Simulation summary

At the SevenNet-0 (machine-learned potential) level, AgGaO2 in I-42d shows a cell volume per atom of 14.1 Å^3/atom. Experiment gives AgGaO2 (Pna21) a volume of 13.59 Å³/atom (293 K, diffraction).

At the HSE06 level, orthorhombic Ir$_{6}$Zn$_{3}$ZrAl$_{2}$ in Immm, No. 71 (-0.75% isotropic strain within the (100) plane) shows a cell volume per atom of 14.0 Å^3/atom.

At the MACE-MPA-0 (machine-learned potential) level, orthorhombic W$_{2}$Ta in Cmcm, No. 63 shows a cell volume per atom of 16.7 Å^3/atom.

At the r2SCAN level, zircon-type LaVO$_{4}$ (at 4.5 GPa) shows a cell volume per atom of 14.7 Å^3/atom. As measured, LaVO4 (P21/c) at ambient pressure has a volume of 13.91 Å³/atom (diffraction).

According to SevenNet-l3i5+D3(BJ) (machine-learned potential), monoclinic ordered GaTa$_{0.5}$Nb$_{0.5}$O$_{4}$ in Cm, No. 8 has a cell volume per atom of 12.8 Å^3/atom.

According to MACE-MPA-0 (machine-learned potential), tetragonal Ti$_{4}$O$_{5}$ in I4/m, No. 87 has a cell volume per atom of 10.3 Å^3/atom.

According to r2SCAN, monoclinic ordered Al$_{0.5}$In$_{0.5}$P$_{0.25}$As$_{0.75}$ in C2/m, No. 12 (+3.6% isotropic strain within the (001) plane) has a cell volume per atom of 21.0 Å^3/atom.

At the HISS level, Mg3HgS2SeTe in Cm shows a cell volume per atom of 26.6 Å^3/atom.

According to PBEsol, trigonal Zr$_{3}$WIn$_{2}$C$_{2}$ in P3m1, No. 156 has a cell volume per atom of 16.8 Å^3/atom.

According to r²SCAN+D3(BJ), orthorhombic CaLu$_{2}$O$_{4}$ in Cmcm, No. 63 has a cell volume per atom of 13.2 Å^3/atom. In the lab, CaLu2O4 (Pnma) shows a volume of 13.29 Å³/atom (diffraction).

At the PET-MAD-S 1.6 (machine-learned potential) level, trigonal CsKZrF$_{6}$ in P312, No. 149 shows a cell volume per atom of 23.1 Å^3/atom.

According to r2SCAN, rhombohedral Pb$_{3}$SnTe$_{4}$ in R$\bar{3}$m, No. 166 has a cell volume per atom of 34.2 Å^3/atom.